Experimentally, AlPO4 (P3121) at ambient pressure has a volume of 12.89 Å³/atom (diffraction). According to DFT-PBE, berlinite AlPO4 [P3221] (at 10 GPa) has an average volume per atom of 11 Å^3/atom. According to PET-OMAD-S+D3(BJ) (machine-learned potential), zinc-blende GaSb [F4̄3m] (uniaxial strain ∥ [001]: -2.4%, transverse dimensions constant) has an elastic strain energy of 3.768 meV per atom and a uniaxial stress (tension positive) of -1.856 GPa. According to DFT (LDA), ordered InGa₀.₅Al₀.₅O₃ [Cm] (uniaxial strain ∥ [100]: +2.4%, transverse dimensions constant) has a calculated band gap of 1.0 eV. At the DFT-PBEsol level, iridium nickel silicide (IrNi₃Si₄) [Cc] shows a D(E) averaged from about 0.4 eV below to about 0.4 eV above E_F of 0.264 states/eV per atom. Experiment gives Co (Fm-3m) a Young's modulus of 199.7 GPa (β (fcc), 298 K) and a C11 of 225 GPa (298 K). Experiment gives Co (hcp (A3), P63/mmc) a shear modulus of 79.92 GPa. At the DFT-PBEsol level, Co [Fm-3m] shows a D(E) averaged from about 0.2 eV below to about 0.2 eV above E_F of 1.145 states/eV per atom, a Fermi velocity averaged over the Fermi surface of 3.772 10⁵ m/s, a DOS spin polarization near E_F of -73.97 %, a VRH shear modulus G of 111.4 GPa, a Hill-averaged Young's modulus of 287.6 GPa and a single-crystal elastic constant C11 of 317.3 GPa. According to revTPSS, ordered Sn₀.₅Ge₀.₂₅Si₀.₂₅O₂ [Imm2] has a hole eff. mass (directional harmonic avg.) of 1.355 m_0. At the DFT-PBE level, As₂Ga₃P [P3m1] (under biaxial strain of +1.5% in the (0001) plane, other dimensions fixed) shows a min. optical phonon freq. at Γ (imag. as negative) of 56.88 cm^-1. According to rev-vdW-DF2, ordered In₀.₅Al₀.₅Se₀.₅Te₀.₅ [P3m1] has a m_e* of 0.11 m_0. At the PET-MAD-S 1.6 (machine-learned potential) level, TiTaVSi6 [P2] (-1% biaxial strain in the (100) plane) shows an average volume per atom of 13 Å^3/atom. At the BLYP level, lead magnesium sulfide (PbMg₃S₄) [R3m] (P = 1 GPa) (remark: doubtful) shows a hole eff. mass (directional harmonic avg.) of 2.305 m_0. At the DFT (r2SCAN) level, indium gallium aluminum phosphide (In₂Ga₂Al₃P₇) [I4̄m2] (remark: doubtful) shows a m_e* of 0.35 m_0. At the DFT-PBE level, In₂NP [P3m1] shows a density of 5.431 g cm⁻³, a mean nearest-neighbor separation of 2.296 Å, a length of lattice vector a of 3.878 Å, a cell parameter along the c axis of 6.447 Å and a mean first-shell distance at the In site of 2.285 Å. At the DFT (r2SCAN) level, In₆N₅P [P3m1] (ε_biax = +0.8% in the (0001) plane) shows a D(E) averaged from about 0.4 eV below to about 0.4 eV above E_F of 0.054 states/eV per atom, an elastic strain energy of 1.340 meV per atom and an avg. in-plane stress (+ = tension) of 1.693 GPa. According to PBE+SOC, ordered Ga₁.₅Al₀.₅O₃ [Cm] has a m_e* of 0.26 m_0. According to GFN1-xTB (tight binding), ordered In₀.₇₅Ga₀.₂₅P [R3m] has an average volume per atom of 25 Å^3/atom. According to PW91, copper gallium oxide (CuGaO₂) [P3m1] has a D(E) averaged from about 0.2 eV below to about 0.2 eV above E_F of 0.446 states/eV per atom, a Fermi velocity averaged over the Fermi surface of 1.355 10⁵ m/s and a largest local magnetic moment (spin contribution) of 0.000 Bohr magnetons. At the PBE+D2 level, ordered CuGa₀.₅Al₀.₅O₂ [P2/m] shows a calculated smallest valence-to-conduction band gap at the same k-point of 1.296 eV. At the mBJ level, RbO4Cl [F-43m] (+1.2% biaxial strain in the (001) plane) (remark: doubtful) shows a hole eff. mass (directional harmonic avg.) of 5.958 m_0. According to DFT (LDA), a nanosheet of AsSb₃Se₃Te₃ (remark: doubtful) has an ionization energy of 5.3 eV. At the DFT (r2SCAN) level, pyrochlore Pb2Ta2O7 [Fd-3m] (at 6 GPa) shows a hole eff. mass (directional harmonic avg.) of 2.085 m_0. According to DFT-PBE, ordered Mg₀.₂₅Zn₀.₇₅S [P4̄3m] (ε_biax = -1.5% in the (111) plane) has a length of lattice vector a of 5.472 Å, a density of 3.535 g cm⁻³, a mean nearest-neighbor separation of 2.357 Å, a shortest Zn nearest-neighbour distance of 2.348 Å, a maximum first-shell bond length around zinc of 2.363 Å and an ε_zz (z normal to the (111) plane) of 1.034 %. At the DFT-PBEsol level, ThPtSn intermetallic [F4̄3m] (remark: without LO-TO splitting) shows a highest optical phonon frequency at Γ of 143 cm^-1. According to SevenNet-l3i5 (machine-learned potential), SrCaRu2O6 [I-42m] (+3% uniaxial strain along [100]) has an elastic strain energy of 4.587 meV per atom and a uniaxial stress (tension positive) of 4.041 GPa. According to PBE+D3(BJ), SeTeV [P3m1] has a density of 6.725 g cm⁻³, a mean nearest-neighbor separation of 2.543 Å, a length of lattice vector a of 3.443 Å, a cell parameter along the c axis of 6.192 Å and an average of the 6 shortest interatomic distances from the V site of 2.580 Å. At the mBJ level, zirconium oxide (ZrO₂) [P4₂/nmc] (under biaxial strain of -3.6% in the (110) plane, other dimensions fixed) shows a m_e* of 0.95 m_0. At the DFT (r2SCAN) level, WC-type NNb [P6̄m2] shows a min. optical phonon freq. at Γ (imag. as negative) of 520.2 cm^-1. At the SCAN level, Hf7CN6 [R-3m] shows a D(E) averaged from about 0.4 eV below to about 0.4 eV above E_F of 0.276 states/eV per atom. According to DFT-PBEsol, PbSnPF [Amm2] has a D(E) averaged from about 0.2 eV below to about 0.2 eV above E_F of 0.258 states/eV per atom and a Fermi velocity averaged over the Fermi surface of 5.337 10⁵ m/s. According to DFT (LDA), strontium hafnium tin oxide (Sr₂HfSnO₆) [P4/m] (ε_biax = +2% in the (001) plane) has a calculated band gap of 3.2 eV. According to DFT (r2SCAN), barium strontium lead oxide (BaSr₂Pb₃O₉) [P4/mmm] has a density of 7.731 g cm⁻³, a mean nearest-neighbor separation of 2.297 Å, a length of lattice vector a of 4.258 Å, a cell parameter along the c axis of 12.77 Å and an average of the 6 shortest interatomic distances from the Pb site of 2.129 Å. Measurements on CSi (phase not stated) find a Poisson's ratio of 0.17 (dense ceramic), a longitudinal speed of sound of 13.06 km/s (approximate) and a transverse speed of sound of 7.74 km/s (ceramic, CSi-B grade, density 3.23 g/cm3). Measurements on CSi (α, P63mc) find a Vickers hardness of 24 GPa (298 K, approximate value, micro Vickers indentation). At the DFT (LDA) level, wurtzite CSi shows a single-crystal elastic constant C33 of 563.7 GPa, a single-crystal elastic constant C44 of 153.9 GPa, a Poisson's ratio from the Hill-averaged bulk and shear moduli of 0.178, an empirically estimated Vickers hardness of 28.63 GPa, a polycrystalline longitudinal elastic wave velocity v_l of 12.18 km/s and a polycrystalline transverse sound velocity of 7.624 km/s. At the DFT-PBEsol level, AgAu₄Pd intermetallic [P6̄m2] (P = 9 GPa) shows a volume change of -4.797 %.